NaLiAl₂Se₄ [C222₁], (110) face, 13.2 Å film by HSE06@PBE => calculated band gap 3.44 eV
ordered Mg₀.₅Cd₀.₅Te [I-42d], (110) face, 6.9 Å film by optB88-vdW => calculated band gap 2.12 eV
SnSi₂ [P3m1] by DFT-HSE06 => calculated band gap 0.59 eV
Mg₂Cd₂CaZnO₆ [Cm] by DFT-HSE06 => calculated band gap 2.78 eV
NaInTe2 [I4/mcm], (101) surface, 5.4 Å film by PBE0@PBE => calculated band gap 2.45 eV
Ti₃SiC₄ [P-43m] by DFT-PBEsol => calculated band gap 0.65 eV
CaH2 [Fm-3m], (110) surface, 11.4 Å film by DFT-HSE06 => calculated band gap 1.75 eV
hexagonal LaCl3 [P63/m], (0001) surface, 10.8 Å film by DFT (LDA) => calculated band gap 3.86 eV; vs experimental value: bulk LaCl3 (P63/m): band gap 7.0 eV
ordered Ti₀.₇₅Zr₀.₂₅O₂ [Amm2] by AM05 => calculated band gap 2.91 eV
In2SeS [R3m], sheet, 3 layers by DFT-HSE06 => calculated band gap 1.81 eV
AlB2N3 [Cc] by HSE06@PBE => calculated band gap 4.61 eV
ordered SnS₀.₇₅Se₁.₂₅ [Pm], two-dimensional structure, 1 layer by PBE+D3(BJ) => calculated band gap 0.87 eV